- 4H polytype of SiC containing 10^18.8 Al dopant atoms/cm³ after growth at 1350 °C in a 10^−1 bar hydrogen ambient with anion share 1: HSE06 with charged-cell correction (remark: hydrogen from H2 or its compound with the anion, whichever gives it the lower chemical potential) acceptor level 0.213 eV
- yttrium oxytelluride (space group No. 164): r²SCAN Debye mean of the sound speeds 3.58 km/s, highest sound speed in any direction 5.85 km/s, lowest sound speed in any direction 2.99 km/s, acoustic impedance of a polycrystal 33.1 MRayl, least lattice thermal conductivity at 300 K by Cahill's model 0.85 W/(m K)
- HT-TiPtGe, (1 0 0) surface: r²SCAN work function 3.6 eV
- TlHf2Te4 (thallium hafnium telluride) (space group No. 164), without spin polarization: r2SCAN+rVV10 formation energy -0.8 eV per atom
- sodium sulfide (space group No. 194): r²SCAN magnetic moment 0.0 μB per atom
- 1-micron-thick GeSi with 1E15/cm³ doping: PBE bands matched to HSE06, with golden-rule ionisation and PBE phonon scattering in an energy-diffusion equation field at which holes ionise 10⁴ times per cm 0.285 MV/cm
- 1T-Li2NiO2: r²SCAN volume 8 Å³ per atom; vs observed: Li2NiO2 (Immm): volume = 9.39 Å³/atom (diffraction)
- LaMgSnSb (lanthanum magnesium tin antimonide) (space group No. 129): r2SCAN+rVV10 density 6.04 g/cm³, energy above competing phases 61 meV/atom, cohesive energy 3.86 eV/atom, states at Fermi level 0.26 per eV per atom
- Rh2BeSi (space group Fm-3m): r²SCAN volume 12 Å³ per atom
- InZrTe2 (indium zirconium telluride) (space group No. 160), (0001) surface: r2SCAN+rVV10 surface energy 0.3 J/m²
- ZrP2 (space group Pnma), (102) surface: r2SCAN+rVV10 work function 4.5 eV
- HfO2: the (−111) surface of monoclinic HfO2 with 4 H added and 1 O removed, structure 858d87: our DFT code (PBEsol) energy from the start -0.81 eV
- BaZrN2 (barium zirconium nitride) (space group No. 129): r2SCAN+rVV10 density 5.89 g/cm³, energy above competing phases -135 meV/atom, cohesive energy 6.05 eV/atom
- MoB2P4 (space group No. 194): r²SCAN volume 14 Å³ per atom
- CaTeO3 (space group R-3), (0001) surface: HSE06, with the vacuum from r2SCAN+rVV10 ionisation energy by HSE06 5.75 eV, electron affinity by HSE06 at the most stable face 1.10 eV
- ZnBeSe2 (zinc beryllium selenide) (space group No. 33): r2SCAN+rVV10 density 4.93 g/cm³, energy above competing phases 12 meV/atom, cohesive energy 3.62 eV/atom
- ZnTe containing 10^19.86 As atoms/cm³, grown at 1000 °C and anion richness 0.1 (0 = anion-poor, 1 = anion-rich): our DFT code (r2SCAN) log10 of the holes per cm³ 19.86, log10 of the compensating charge per cm³ 15.88, log10 of the solubility per cm³ 20.47, supersaturation -0.360 eV
- intermetallic ScZrNi2Pb2 (space group No. 160): r²SCAN volume 20 Å³ per atom
- Mo3S6I2 (space group P-62m), (10-13) surface: r2SCAN+D4 surface energy 0.6 J/m²
- GaSb with 40% AlSb, doped with 10^18 cm⁻³ Zn, grown at 520 °C with anion share 0.5 and 10^−3 bar of hydrogen, annealed at 350 °C: HSE (33% exact exchange) defect energies in mass action (remark: in holes, at the solubility limit) log10 of the doping limit per cm³ 20.10
- intermetallic Zr3Ni2 (space group No. 65), (0 4 1) surface, without spin polarization: r²SCAN surface energy 1.8 J/m²
- +0.6%-strained SiC with phosphorus doping of 1×10¹³ cm⁻³: VASP (PBEsol) binding energy 44.0 meV, rms radius 2.98 nm, freeze-out temperature 49.4 K
- LaRuPO (space group No. 129): r²SCAN density 6.84 g/cm³, energy above competing phases -131 meV/atom, cohesive energy 6.37 eV/atom, states at Fermi level 0.30 per eV per atom
- Tl2TiO3 (space group Cmcm): r2SCAN+rVV10 magnetic moment 0.0 μB per atom
- Ba2WMo3P4 (space group P42/mcm): GGA-PBE density 6.88 g/cm³, cohesive energy 5.14 eV/atom, states at Fermi level 0.61 per eV per atom
- AuCu3-type YPt3: GGA-PBE density 15.98 g/cm³, cohesive energy 6.19 eV/atom, states at Fermi level 0.80 per eV per atom
- Ag2ZrCl6 (silver zirconium chloride) (space group No. 162): r2SCAN+rVV10 formation energy -1.5 eV per atom
- Tl2Zn2O3 (thallium zinc oxide) (space group No. 155): HSE computed band gap 2.4 eV
- CaCuAs (space group P63/mmc), (0001) surface: r²SCAN surface energy 1.1 J/m²
- ThZrSb (thorium zirconium antimonide) (space group No. 139), (0 0 1) surface: RPBE adsorption energy of N by RPBE -1.40 eV
- Ag2NiO2 (space group C2/m): r²SCAN (remark: the magnetic order is undecided) magnetic moment 0.2 μB per atom
- copper(II) selenide (space group No. 164): r²SCAN energy above competing phases -21 meV/atom